DFT results

zinc-blende CdSe in F-43m, (110) surface, 4.3 Å film
functional: GGA-PBEsol
ionisation energy: 5.71 eV
experiment: CdSe (wurtzite, P63mc): ionisation energy = 6.62 eV ((110) face, photothreshold)

kyanite (Al₂SiO₅), neutral oxygen vacancy (VO) (site 5 of 10), 32-atom simulation cell, with respect to the elemental phases
functional: GGA-PBEsol
ΔE_f: 6.96 eV

(110) Cs₂SiF₆ surface in Fm3̄m, slab thickness = 6.3 Å
functional: GGA-PBEsol
theoretical smallest direct gap: 6.525 eV

WMoSe₄ in P3̄m1, bismuth dopant on a selenium site (BiSe) (site 2 of 4), dopant: Bi, 12.5%
functional: MS2
remark: doubtful
net magnetic moment of the simulation cell (spin only): 0.131 μB
largest atomic spin magnetic moment: 0.098 μB

rutile GeO₂
functional: SevenNet-0+D3(BJ) (machine-learned potential)
formation energy per atom: -1.76 eV atom⁻¹
experiment: formation enthalpy = -580.1 kJ/mol (298.15 K)

MgZnO₂ in P3m1, neutral oxygen vacancy (VO) (next to 1 Mg and 3 Zn), 36-atom simulation cell, with respect to the elemental phases
functional: GGA-PBEsol
ΔE_f: 4.30 eV

MoPt2-type VPt2 in Immm, (001) surface, 8.4 Å film
functional: GGA-PBE
average DOS within approximately ±0.2 eV of the Fermi level: 1.297 states/eV per atom

CrPtSe₄, 2D slab
functional: HSE
remark: doubtful: this k-mesh is coarse for a metal
work function φ: 6.32 eV

Mn₃As₂ in C2/m
functional: GGA-PBE
net magnetization: 1.16 μB per atom
experiment: net moment = 0.198 μB/atom (in a field of 10 kOe, at a low temperature, by magnetometry, on a powder)

Mg₂CdZn₃S₆ in P3m1
functional: PBE0@PBE
theoretical widest gap in the density of states around E_F: 3.641 eV
theoretical HOMO-LUMO gap: 3.641 eV

Ti₂Ru₂IrRhAl₂ in I4mm
functional: PET-MAD-S 1.6 (machine-learned potential)
polycrystalline transverse sound velocity: 3.378 km/s
Debye temperature from elastic wave velocities: 463.2 K

GaY2N3 in P3m1, neutral Y vacancy (site 1 of 4), 36-atom cell
functional: LDA
remark: doubtful
net magnetic moment of the simulation cell (spin only): 0.000 μB
largest atomic spin magnetic moment: 0.000 μB